Task: estimate the DFT (PBEsol) result for Hf4Ru7As6 in Im-3m.
Answer: volumetric mass density 11.87 g/cm³, formation energy ΔEcp relative to the most competing phases -18 meV atom⁻¹ and Fermi-level density of states 0.48 per eV per atom

Q: What does the static χ⁽²⁾, static, by perturbation theory give for KAsS2 in C2/c?
A: The maximum static SHG coefficient for parallel polarizations is 0.00 pm/V and the static Kurtz–Perry effective NLO coefficient dKP is 0.00 pm/V.

Q: What does DFT (r2SCAN) give for Cs2LiPO4 in Cmc21?
A: The mean atomic volume is 17.7 Å³/atom.

Q: What does DFT (r2SCAN) give for AgUS3 in Pnma?
A: The mean atomic volume is 22.6 Å³/atom.

Task: estimate the DFT (r2SCAN) result for Ta2HfMg3La4Ba2O18 in P21/c.
Answer: volumetric mass density 7.29 g/cm³, formation energy ΔEcp relative to the most competing phases 13 meV atom⁻¹ and cohesive energy Ec 6.74 eV atom⁻¹

Q: What does DFT (r2SCAN) give for the (001) surface of TaCu3Po4 in Fmm2 (remark: may be polar)?
A: The surface formation energy is 0.19 J m⁻².

Q: What does r²SCAN+rVV10 give for MgSiTe5 in I-4?
A: The shear modulus is 17 GPa and the elastic modulus (E) is 41 GPa.

Q: What does DFT (r2SCAN) give for Be6GeSi4O12 in I-43m?
A: The E_form is -2.70 eV atom⁻¹.

Q: What does DFT (r2SCAN) give for TcReB4(102) surface in Pmma?
A: The surface formation energy is 3.71 J m⁻².

Task: estimate the r²SCAN+rVV10 result for the (11-20) surface of TaAs in P-6m2.
Answer: work function 4.37 eV

Task: estimate the DFT (r2SCAN) result for CoYC in Pmmm.
Answer: volumetric mass density 5.79 g/cm³, formation energy ΔEcp relative to the most competing phases 22 meV atom⁻¹, cohesive energy Ec 5.83 eV atom⁻¹ and Fermi-level density of states 0.34 per eV per atom

Task: estimate the DFT (r2SCAN) result for Pt2B in Pnnm.
Answer: bulk modulus 240 GPa

Task: estimate the DFT (r2SCAN) result for HgAsP(111) surface in Pna21 (remark: may be polar).
Answer: surface formation energy 0.44 J m⁻²

As measured, HfSiO4 (I41/amd) has a thermal conductivity of 11 W/(m K) (polycrystal, 295 K).
Q: What does Boltzmann equation in PET-MAD, on a structure that the potential relaxed and DFT didn't give for HfSiO4 in I41/amd (temperature: 300)?
A: The κC/(κP + κC) at 300 K (phonon BTE, ML potential) is 1.87 %, the four-phonon scattering fraction for heat-carrying phonons at 300 K (BTE, MLIP) is 3.0 %, the phonon mean-free-path at a normalised accumulated thermal conductivity of 0.5 at 300 K (Peierls–Boltzmann equation, ML interatomic potential) is 86.8 nm, the κ_lat (a axis, 300 K, MLIP-BTE) is 18.84 W/(m·K), the lattice thermal conductivity along the b axis at 300 K from the Boltzmann transport equation with a machine-learning potential is 18.84 W/(m·K) and the c-axis lattice thermal conductivity at 300 K from the Boltzmann transport equation with a machine-learned potential is 26.93 W/(m·K).

Task: estimate the DFT (r2SCAN) result for AgCuP4 in P21/c.
Answer: mean atomic volume 17.4 Å³/atom

Task: estimate the DFT (r2SCAN) result for IrBiBa2O6 in C2/m (remark: the magnetic order is undecided).
Answer: maximum magnetic moment on an individual atom 0.84 μ_B and μ_0M_s 0.00 T

Q: What does hybrid DFT (HSE06) give for CuSrBSe3 in P63/m?
A: The calculated minimum direct band gap is 2.86 eV, the calculated Eg (with SOC) is 2.76 eV, the volumetric mass density is 4.11 g/cm³ and the formation energy ΔEcp relative to the most competing phases is 46 meV atom⁻¹.

Q: What does DFT (r2SCAN) give for Os2GeSi2 in Pbcn?
A: The E_form is -0.33 eV atom⁻¹.

Task: estimate the Boltzmann equation in r²SCAN+rVV10 result for GaAl3Sb4 in P-43m.
Answer: r2SCAN BTE coherent share of κ_lat at 300 K 0.39 %, ratio of maximum to minimum directional lattice thermal conductivity at 300 K from the Boltzmann transport equation with the r2SCAN functional 1.00, smallest principal value of the lattice thermal conductivity tensor at 300 K from the Boltzmann transport equation with r²SCAN 41.42 W/(m·K), mean fractional phonon linewidth at T = 300 K from r²SCAN Boltzmann transport calculations 0.33 % and lattice thermal conductivity (κxx + κyy + κzz)/3 at 300 K (r2SCAN, BTE) 41.42 W/(m·K)

As measured, BaTeF6 (Fdd2) has a volume of 16.11 Å³/atom (diffraction).
Q: What does r²SCAN+rVV10 give for BaTeF6 in P21?
A: The mean atomic volume is 14.9 Å³/atom.

Task: estimate the DFT (r2SCAN) result for YCBr in C2/m (spin-orbit: if heavy).
Answer: Allen-Dynes logarithmic average frequency ωln (r2SCAN, any SOC correction included) 21.4 meV, r2SCAN London penetration depth λL in the clean limit, including any SOC correction 71 nm, intrinsic coherence length ξ0 (r²SCAN, SOC-corrected where applicable) 88 nm, r2SCAN Fermi-surface spread of the superconducting gap Δk, including any spin-orbit correction 25 % and λ⟨ω²⟩ (r2SCAN, with any SOC correction) 1230 meV²

Q: What does r²SCAN+U give for Ni17O24 in P2/m?
A: The shear modulus is 77 GPa and the elastic modulus (E) is 193 GPa.

Task: estimate the hybrid DFT (HSE06) result for CdMgS2 in P3m1.
Answer: calculated energy gap 2.44 eV

Experimentally, SiC (3C, F-43m) has a superconducting temperature of 1.4 K (heavily boron-doped bulk, effective B concentration above 1e21 cm-3, approximate).
Q: What does DFT (r2SCAN) give for SiC in P42/mnm (carriers: holes, per-atom: 0.05)?
A: The superconducting Tc at 0.05 holes/atom (r2SCAN) is 0.0 K, the Tc (anisotropic, r2SCAN, 0.05 holes/atom) is 0.0 K, the EPC constant λ at a p-type doping level of 0.05 holes/atom (r2SCAN) is 0.27 and the logarithmic average phonon frequency ω_log at 0.05 holes per atom in r2SCAN is 55.2 meV.

Q: What does DFT (PBEsol) give for MoNb4Ti2Hf in R-3m?
A: The mean atomic volume is 17.3 Å³/atom.

Q: What does HSE06+D3 give for CuCdAuSiTe4 in I-4?
A: The mean atomic volume is 27.9 Å³/atom.

Task: estimate the DFT (r2SCAN) result for SnCa2O4 in P-62m.
Answer: E_form -2.69 eV atom⁻¹

Q: What does DFT (r2SCAN) give for W2BaCs2O8(0001) surface in R-3m?
A: The E_vac − E_VBM is 5.34 eV.

Q: What does DFT (r2SCAN) give for Co2CrMgP2(100) surface in P21/m?
A: The surface formation energy is 1.54 J m⁻².

Task: estimate the r²SCAN's bands fitted to HSE06's (with spin-orbit coupling) result for Sr3BiN in Pm-3m (temperature: 900, bands: hse06, carriers: holes, doping: 19).
Answer: SOC-included HSE06 gap of the input bands 0.59 eV

Q: What does DFT (r2SCAN) give for NbTa3Al4Na8O20 in P21/m?
A: The E_form is -2.82 eV atom⁻¹.

Task: estimate the DFT (PBEsol) result for Be4Ni4P in R3m.
Answer: mean atomic volume 9.5 Å³/atom